## TaHfC₂ in P4/mmm, No. 123, 20 GPa
DFT (PBE) results
lattice constant a: 3.158 Å
lattice constant c: 4.448 Å
density: 14.35 g/cm³
mean distance to the nearest neighbour: 2.224 Å
shortest distance from Ta to its first shell of neighbours: 2.224 Å
longest distance from Ta to its first shell of neighbours: 2.233 Å
measured: Ta0.5Hf0.5C (alloy, rock salt, Fm-3m) at ambient pressure: density = 13.6 g/cm³ (X-ray diffraction)

## InBr, sheet
DFT (LDA) results
electron affinity: 2.68 eV

## FeGeSSe in Pmc2₁, No. 26
DFT (PBEsol) results
remark: not the ground state
volume: 17.9 Å³/atom

## TiHfS₄ in P3̄m1, No. 164
PBE+D3(BJ) results
density: 4.921 g/cm³
mean distance to the nearest neighbour: 2.479 Å
lattice constant a: 3.498 Å
lattice constant c: 11.29 Å
mean distance from the Hf site to its 6 nearest neighbours: 2.518 Å

## SnZrTe₄, freestanding sheet
DFT (PBEsol) results
formation energy: -0.41 eV/atom

## Sn₂GeSiO₈ in Pmmm, No. 47, +1.6% [100] uniaxial strain
HSE06@PBE results
calculated band gap: 2.58 eV

## zinc-blende ScN in F-43m, at 4.5 GPa
DFT (PBE) results
lattice constant a: 4.846 Å
density: 3.442 g/cm³
mean distance to the nearest neighbour: 2.098 Å
mean distance from the Sc site to its 4 nearest neighbours: 2.098 Å
measured: ScN (phase not stated) at ambient pressure: density = 4.21 g/cm³ (theoretical density, cubic)

## NbTaN₂ in P6̄, No. 174
LAK results
remark: doubtful: it includes the strain energy of another functional's geometry
formation energy: -1.27 eV/atom

## Zn₂NiAu in Fm3̄m, No. 225
DFT (PBEsol) results
remark: doubtful: the cell is unstable against strain in DFT
elastic constant C11: 145.6 GPa
elastic constant C12: 162.2 GPa
elastic constant C44: 73.92 GPa

## Al₅PAs₄ in R3m, No. 160, (0001) in-plane biaxial strain of +0.5%
revTPSS results
volume: 22.6 Å³/atom

## Al2NP in P3m1, -1.5% biaxial strain in the (10-10) plane
DFT (PBE) results
energy relative to the unstrained cell: 5.186 meV/atom
mean in-plane stress, positive in tension: -3.668 GPa

## Al₂YLuO₆ in Pmma, No. 51, Pmma ordered phase, 67% dissimilar pairs
DFT (r2SCAN) results
formation energy: -3.59 eV/atom

## rhombohedral TiBaO₃, (0001) in-plane biaxial strain of -3%
WC results
volume: 12.2 Å³/atom
measured: unstrained TiBaO3 (R3m): volume = 12.84 Å³/atom (diffraction)

## BaSrZr2O6 in Fm-3m, -2.4% biaxial strain in the (001) plane
DFT (PBEsol) results
remark: doubtful
hole mass (harmonic mean over directions): 1.179 m_e

## SnGeSc4Te8 in C222, +3% biaxial strain in the (001) plane
DFT (PBE) results
longest distance from Ge to its first shell of neighbours: 3.157 Å
strain normal to the (001) plane: -2.079 %

## TiHfPb₂O₆ in P4mm, No. 99, (100) in-plane biaxial strain of +1.5%
MACE-MPA-0 (machine-learned potential) results
energy relative to the unstrained cell: 3.766 meV/atom
mean in-plane stress, positive in tension: 2.794 GPa